| compound | symmetry | system | functional | result | experimental value |
|---|---|---|---|---|---|
| As2 In3 P1 | Imm2, no. 44 | (001) in-plane biaxial strain of -0.8% | r2SCAN | lattice parameter a 4.239 angstrom; lattice constant b 12.71 angstrom; lattice parameter c 6.088 angstrom; calculated density 5.318 g/cm³; mean nearest-neighbor separation 2.582 angstrom; shortest P–X distance (X in the first shell) 2.555 angstrom | - |
| Cu1 Np1 O1 P1 | P4/nmm, no. 129 | [001] axis strained uniaxially by +0.8% | PBEsol | lattice parameter a 3.702 angstrom; lattice parameter c 8.129 angstrom; calculated density 10.36 g/cm³; mean nearest-neighbor separation 2.307 angstrom; shortest O–X distance (X in the first shell) 2.268 angstrom; distance from oxygen to the furthest atom in its first coordination sphere 2.268 angstrom | unstrained Cu1 Np1 O1 P1 (P4/nmm): a = 3.773 Å (single crystal, 100 K, single-crystal X-ray diffraction) |
| Ba2InSbP | P21/m | at 1 GPa | r2SCAN | lattice parameter a 8.162 angstrom; lattice constant b 4.569 angstrom; lattice parameter c 10.06 angstrom; calculated density 5.118 g/cm³; mean nearest-neighbor separation 2.848 angstrom; shortest P–X distance (X in the first shell) 2.505 angstrom | - |
| Au1 Sb1 Zn1 | P6$_3$mc, no. 186 | (0001) in-plane biaxial strain of -1.5% | PBEsol | lattice parameter a 4.247 angstrom; lattice parameter c 8.099 angstrom; calculated density 10.08 g/cm³; mean nearest-neighbor separation 2.675 angstrom; shortest Zn–X distance (X in the first shell) 2.637 angstrom; distance from zinc to the furthest atom in its first coordination sphere 2.637 angstrom | - |
| Ir2Sn2SeS | Pc | - | HSE06 | lattice parameter a 6.309 angstrom; lattice constant b 6.267 angstrom; lattice parameter c 6.335 angstrom; calculated density 10.50 g/cm³; mean nearest-neighbor separation 2.459 angstrom; conventional-cell β 112.3 degrees | - |
| Cu2 Se3 Si1 | Cc, no. 9 | - | PBEsol | lattice parameter a 6.641 angstrom; lattice constant b 11.64 angstrom; lattice parameter c 6.663 angstrom; calculated density 5.336 g/cm³; mean nearest-neighbor separation 2.322 angstrom; conventional-cell β 108.7 degrees | a = 6.669, b = 11.797, c = 6.633 Å (single crystal, single-crystal X-ray diffraction, on the paper's own axes), density 5.237 g/cm³ (β, monoclinic, X-ray density) |
| Co1 Ta2 | I4/mcm, no. 140 | [001] axis strained uniaxially by -1.6% | r2SCAN | lattice parameter a 6.111 angstrom; lattice parameter c 4.890 angstrom; calculated density 15.31 g/cm³; mean nearest-neighbor separation 2.547 angstrom; shortest Ta–X distance (X in the first shell) 2.599 angstrom; distance from tantalum to the furthest atom in its first coordination sphere 3.243 angstrom | unstrained Co1 Ta2 (I4/mcm): a = 6.116, c = 4.969 Å (diffraction) |
| Ba1 Cu3 O4 | Cmmm, no. 65 | - | PBEsol | lattice parameter a 5.477 angstrom; lattice constant b 10.96 angstrom; lattice parameter c 3.924 angstrom; calculated density 5.526 g/cm³; mean nearest-neighbor separation 2.023 angstrom | a = 5.5, b = 10.98 Å (X-ray diffraction, on the paper's own axes) |
| S1 Te7 V2 W2 | P3m1, no. 156 | (0001) in-plane biaxial strain of +1% | r²SCAN+rVV10 | lattice parameter a 3.552 angstrom; lattice parameter c 27.67 angstrom; calculated density 7.662 g/cm³; mean nearest-neighbor separation 2.673 angstrom; shortest Te–X distance (X in the first shell) 2.695 angstrom; distance from tellurium to the furthest atom in its first coordination sphere 2.746 angstrom | - |
| Rh1 Sn5 U1 | P4/mmm, no. 123 | - | PBEsol | lattice parameter a 4.563 angstrom; lattice parameter c 7.634 angstrom; calculated density 9.764 g/cm³; mean nearest-neighbor separation 2.885 angstrom | - |
| MgCdZn2O4 | Pm | +1% biaxial strain in the (010) plane | PBEsol | lattice parameter a 5.385 angstrom; lattice constant b 3.278 angstrom; lattice parameter c 5.878 angstrom; calculated density 5.306 g/cm³; mean nearest-neighbor separation 1.994 angstrom; shortest Mg–X distance (X in the first shell) 1.934 angstrom | - |
| Al3 As3 In1 P1 | Pmm2, no. 25 | [001] axis strained uniaxially by -2.4% | HSE06 | lattice parameter a 4.079 angstrom; lattice constant b 4.079 angstrom; lattice parameter c 11.20 angstrom; calculated density 4.025 g/cm³; mean nearest-neighbor separation 2.450 angstrom; shortest In–X distance (X in the first shell) 2.591 angstrom | - |
| Ba1 Rh3 Sn2 | P6/mmm, no. 191 | (11-20) in-plane biaxial strain of -2% | r2SCAN | lattice parameter a 6.014 angstrom; lattice parameter c 3.884 angstrom; calculated density 9.154 g/cm³; mean nearest-neighbor separation 2.746 angstrom; shortest Ba–X distance (X in the first shell) 3.433 angstrom; distance from barium to the furthest atom in its first coordination sphere 3.884 angstrom | - |
| Al1 As3 Ga4 N2 | R3m, no. 160 | - | r2SCAN | lattice parameter a 3.671 angstrom; lattice parameter c 45.54 angstrom; calculated density 5.236 g/cm³; mean nearest-neighbor separation 2.170 angstrom; shortest As–X distance (X in the first shell) 2.340 angstrom; distance from arsenic to the furthest atom in its first coordination sphere 2.444 angstrom | - |
| As2 Hf1 Ti2 Zr1 | I4mm, no. 107 | - | r2SCAN | lattice parameter a 3.768 angstrom; lattice parameter c 14.77 angstrom; calculated density 8.164 g/cm³; mean nearest-neighbor separation 2.705 angstrom | - |
| O6 Th1 Ti1 Zr1 | Cm, no. 8 | - | HSE06 | lattice parameter a 10.25 angstrom; lattice constant b 3.889 angstrom; lattice parameter c 7.131 angstrom; calculated density 6.284 g/cm³; mean nearest-neighbor separation 1.992 angstrom; conventional-cell β 119.8 degrees | - |